Computed values

[HSE06] InGa3BNP4 [Cm, #8]: V/N = 17.4 Å3/atom
[r2SCANh+SOC] LaAu5F8 [I-4m2, #119]: computed energy gap = 1.61 eV
[HSE06+D3(BJ)] Ti2S4Br3Cl [P1]: computed min. direct gap = 1.908 eV, hole effective mass mh* harmonically averaged over directions = 1.403 m_0, G_VRH = 17.85 GPa, Hill-averaged Young's modulus = 44.42 GPa, Poisson's ratio (Voigt–Reuss–Hill average) = 0.244
[PET-OMAD-S (machine-learned potential)] zinc sulphide [P42/mnm, #136]: V/N = 20.2 Å3/atom [observed: ZnS (P63mc): volume 19.81 Å³/atom (diffraction)]
[WC] Ga2AsSb [P-4m2], +2.25% biaxial strain in the (001) plane, other dimensions held: computed energy gap = 0.00 eV [observed: unstrained GaAs0.5Sb0.5 (alloy, F-43m): band gap 0.81 eV]
[LDA] Bi2N [R-3m]: D(E) averaged from about 0.2 eV below to about 0.2 eV above EF = 0.526 states/eV per atom
[r²SCAN] LiZrPtIn [F-43m]: lattice thermal conductivity at 300 K, averaged over x, y and z = 8.445 W/(m K), direction-averaged lattice contribution to the thermal conductivity at 300 K with every element isotopically pure = 8.625 W/(m K)
[HSE06] HfAuZn2 [F-43m]: lowest Γ-point phonon frequency excluding acoustic modes (imaginary reported as negative) = 111.1 cm⁻¹
[SCAN+rVV10] RbK4AuP2 [R-3m, #166]: V/N = 29.8 Å3/atom
[PBEsol] V2GaC [R3m]: lowest Γ-point phonon frequency excluding acoustic modes (imaginary reported as negative) = 124.7 cm⁻¹, basal-plane resistivity due to electron-phonon scattering at 300 K = 11.39 micro-ohm cm, c-axis electron-phonon resistivity at 300 K = 53.61 micro-ohm cm, electron-phonon coupling constant λ = 0.225, electronic MFP λe (T = 300 K) = 8.544 nm
[vdW-DF-cx] YScSn2 [Pm]: V/N = 25.1 Å3/atom
[HSE06] Ca2RuZn3 [R-3m, #166] (remark: without LO-TO splitting): ω_max(Γ) = 220 cm⁻¹
[rev-vdW-DF2] Ba2Au [I4/mmm, #139]: lowest Γ-point phonon frequency excluding acoustic modes (imaginary reported as negative) = 54.13 cm⁻¹
[rigid-ion Morse (force field)] davemaoite (calcium metasilicate) [Pm-3m, #221], +4.5% biaxial strain in the (110) plane, other dimensions held: lowest Γ-point phonon frequency excluding acoustic modes (imaginary reported as negative) = -76.27 cm⁻¹
[SevenNet-l3i5 (machine-learned potential)] CrAu4 [C2/m, #12], +3% biaxial strain in the (001) plane: ω_max(Γ) of the simulation cell = 143.8 cm⁻¹
[r2SCAN+rVV10] TaAlCu4 [F-43m, #216]: D(E) averaged from about 0.2 eV below to about 0.2 eV above EF = 0.836 states/eV per atom
[PET-MAD-S 1.6 (machine-learned potential)] Cu2PbS2Se [Imm2, #44] (remark: without LO-TO splitting): ω_max(Γ) = 295 cm⁻¹
[PET-MAD-S 1.6 (machine-learned potential)] Ca3Cd2 [P-3m1]: V/N = 32.7 Å3/atom
[vdW-DF-C09] LaAl2Sb [P4/mmm, #123], on the lattice of LaSn2Sb: computed energy gap = 0.00 eV
[r2SCAN+rVV10] Hf2SnS4Se2 [Cm]: V/N = 24.0 Å3/atom
[LDA] Fe9Sn2Si [Immm, #71] (remark: doubtful: it includes the strain energy of another functional's geometry): mixing energy relative to Fe3Sn and Fe3Si in the Fm-3m structure = 13.80 meV atom⁻¹
[r²SCAN] CuSn5 [Cmmm]: V/N = 24.3 Å3/atom
[PET-OMAD-S (machine-learned potential)] LaCuSnS3 [P21/m, #11]: E_f = -1.08 eV per atom
[EV93] distrontium cuprate [Immm, #71], +2.4% biaxial strain in the (001) plane, other dimensions held: computed energy gap = 0.00 eV [observed: unstrained Sr2CuO3 (single-chain cuprate, Immm): band gap 1.5 eV]